Al5C3N in P63mc, +0.5% uniaxial strain along [11-20] by HISS => calculated energy band gap 1.99 eV; vs experimental value: unstrained Al5C3N (alloy, P63/mmc): band gap 2.2 eV
Sc3YO8 in Cm, monoclinic, ε_biax = +0.8% in the (010) plane by HSE06 => calculated energy band gap 5.30 eV
NiRhCaSi2 in I-4m2, tetragonal by HSEsol => calculated energy band gap 0.00 eV
InCo5 in P-62m, hexagonal by HSE06 => calculated energy band gap 0.00 eV
ZrPtS3Te in P3m1, -0.5% biaxial strain in the (0001) plane by LDA => calculated energy band gap 0.00 eV
SnMgP2O8 in C2/m, monoclinic, -1.5% equibiaxial strain in (100), other strain components zero by LDA => calculated energy band gap 3.10 eV
PtSn in Pnma by r2SCAN => calculated energy band gap 0.00 eV; vs experimental value: PtSn (B8_1, P63/mmc): band gap 0 eV (a metal, no gap)
Zn4Ni3Hf in I4/mmm, tetragonal by LDA => calculated energy band gap 0.00 eV